Simulation summary

As measured, bulk ZrO2 (phase not stated) has a band gap of 5.83 eV. At the HSE06@PBE level, the (100) surface of polar orthorhombic ZrO<sub>2</sub> (10.6 Å thick film) shows a calculated VBM–CBM gap of 5.6 eV. According to LDA, the (11-20) surface of AlGa<sub>2</sub>In<sub>2</sub>P<sub>5</sub> [R3m] (4.0 Å thick film) has a calculated VBM–CBM gap of 1.9 eV. According to rev-vdW-DF2, PtAg [P4/mmm] has a calculated VBM–CBM gap of 0.0 eV. At the r²SCAN level, In<sub>4</sub>CuAg [I422] shows a calculated VBM–CBM gap of 0.0 eV. According to HSE06, Al<sub>2</sub>InPAs<sub>2</sub> [Imm2] has a calculated VBM–CBM gap of 1.9 eV. In experiments on bulk Cs2O (R-3m), the band gap is 2.0 eV. According to PBE+D3(BJ), the (11-20) surface of Cs<sub>2</sub>O [R-3m] (6.4 Å thick film) has a calculated VBM–CBM gap of 0.6 eV. At the PBEsol level, SnCoO<sub>3</sub> [R32] shows a calculated VBM–CBM gap of 0.0 eV. According to HSE06@PBE, LiRbO [P6<sub>3</sub>/mmc] has a calculated VBM–CBM gap of 4.3 eV. At the LDA level, AlIn3As4 [P-43m] shows a calculated VBM–CBM gap of 0.2 eV. According to HSEsol, the (11-20) surface of TiSiC<sub>2</sub> [P3m1] (6.5 Å thick film) has a calculated VBM–CBM gap of 1.6 eV. At the optB88-vdW level, the (100) surface of V<sub>2</sub>Ti<sub>2</sub>CN [C2/m] (10.2 Å thick film) shows a calculated VBM–CBM gap of 0.0 eV. In the lab, InAs0.50Sb0.50 (alloy, zinc blende, F-43m) shows a band gap of 0.11 eV (film, 5 K, magneto-infrared transmission). At the HSEsol level, CuPt-ordered In<sub>2</sub>SbAs [R3m] shows a calculated VBM–CBM gap of 0.0 eV. Measurements on bulk InN (P63mc) find a band gap of 0.7 eV (approximate). At the r²SCAN level, the (11-20) surface of InN (3.6 Å thick film) shows a calculated VBM–CBM gap of 1.3 eV. According to rVV10, GaIn<sub>2</sub>AsSb<sub>2</sub> [Imm2] has a calculated VBM–CBM gap of 0.0 eV. In the lab, GaN (P63mc) shows a band gap of 3.5 eV (wurtzite). According to HSE06@PBE, wurtzite GaN [P63mc] has a calculated VBM–CBM gap of 3.2 eV. Measurements on TiO2 (TiO2 (B), C2/m) find a band gap of 3.0 eV (n-type). At the PBE level, the (001) surface of TiO<sub>2</sub>(B) (12.5 Å thick film) shows a calculated VBM–CBM gap of 2.5 eV.